First-principles data

Task: estimate the DFT (r2SCAN) result for the (1-11) surface of Li16Zn8Al16Se37S2 (P1).
Answer: surface formation energy 0.6 J m⁻²

Q: What does DFT (r2SCAN) give for the (100) surface of ScZr3C4 (Pm-3m) (remark: on the ScZrC2 side of (100), nearest to C and Zr)?
A: The r2SCAN NH3* dissociation barrier is 0.76 eV, the r2SCAN transition-state energy for NH3 dissociation is -0.08 eV and the r2SCAN energy of NH3 fragments coadsorbed on neighboring sites is -0.71 eV.

Task: estimate the DFT (r2SCAN) result for Fe5Ga2Al (I4/mmm).
Answer: ΔE_f -0.1 eV/atom

Q: What does r2SCAN+rVV10 give for Pb3MgSe4 (R-3m)?
A: The ΔE_f is -0.8 eV/atom.

Task: estimate the hybrid DFT (HSE06) result for NaReN2 (P63/mmc).
Answer: calculated E_g 0.7 eV

Task: estimate the DFT (r2SCAN) result for BaTa10S4 (P4/mmm).
Answer: D_calc 11.80 g/cc, energy relative to competing phases 98 meV per atom, energy of cohesion 6.90 eV/atom and total density of states (TDOS) at E_F 0.53 per eV per atom

Q: What does DFT (r2SCAN) give for BaCuSeF (P4/nmm)?
A: The calculated E_g is 1.7 eV.
Experimentally, it has a band gap of 3.0 eV (298 K, bulk sample, undoped).

Task: estimate the r2SCAN+rVV10 result for a (0001) slab of Ca2N (dicalcium nitride) (R-3m).
Answer: vacuum work function 3.6 eV
Measurements on Ca2N (R-3m) find a work function of 2.6 eV (plane perpendicular to the anionic electron layer).

Q: What does DFT (r2SCAN) give for a (02-21) slab of Ca8Ga12O25(O2) (R3m) (remark: may be polar)?
A: The surface formation energy is 1.3 J m⁻².

Task: estimate the hybrid DFT (HSE06) result for YZr2O5Cl (P-3m1).
Answer: calculated E_g 5.3 eV

Task: estimate the r2SCAN+rVV10 result for the (101) SnGe2O6 surface (P42/mnm).
Answer: ionisation energy 8.2 eV

Q: What does DFT (r2SCAN) give for Cr4B3N (Cmcm)?
A: The magnetic moment is 0.2 μ_B/atom.

Q: What does DFT (r2SCAN) give for Ni5Zn2B2As (P4/mbm)?
A: The magnetic moment is 0.0 μ_B/atom.

Task: estimate the DFT (r2SCAN) result for Ga2BAs3O12 (P63/m).
Answer: D_calc 4.33 g/cc and energy of cohesion 4.73 eV/atom

Task: estimate the HSE06+TS (on r2SCAN+D4's structures) result for orthorhombic BiSbSe3 (scheme: MBD-FI, parts: layers).
Answer: HSE06+TS exfoliation energy 17.5 meV Å⁻²

Task: estimate the hybrid DFT (HSE06) result for α-strontium aluminate.
Answer: calculated E_g 6.0 eV
Experiment gives it an optical gap of 6.5 eV (onset of fundamental absorption in VUV spectra).

Q: What does DFT (r2SCAN) give for BaRuO3 (barium ruthenate) (Pn-3)?
A: The ΔE_f is -1.9 eV/atom.

Task: estimate the DFT (r2SCAN) result for LiCu3 (I4/mmm).
Answer: shear modulus G 43 GPa and elastic modulus 114 GPa

Q: What does DFT (r2SCAN) give for La2BiInO7 (P4122)?
A: The D_calc is 7.27 g/cc, the energy relative to competing phases is -27 meV per atom and the energy of cohesion is 5.44 eV/atom.

Task: estimate the DFT (r2SCAN) result for CsLi6Ti12B32 (P6/mmm).
Answer: shear modulus G 86 GPa and elastic modulus 195 GPa

Q: What does DFT (r2SCAN) give for LaBiAl2O6 (R3)?
A: The ΔE_f is -2.9 eV/atom.

Task: estimate the hybrid DFT (HSE06) result for Lu2WO6 (P2/c) (without spin polarization).
Answer: calculated direct gap E_g^dir 4.81 eV and D_calc 9.70 g/cc

Task: estimate the hybrid DFT (HSE06) result for InS (indium monosulfide) (Pnnm).
Answer: calculated E_g 2.2 eV
When InS (Pnnm) is measured, the band gap is 1.9 eV (single crystal, 300 K, optical measurements).

Q: What does DFT (r2SCAN) give for TiNbC2 (R-3m)?
A: The magnetic moment is 0.0 μ_B/atom.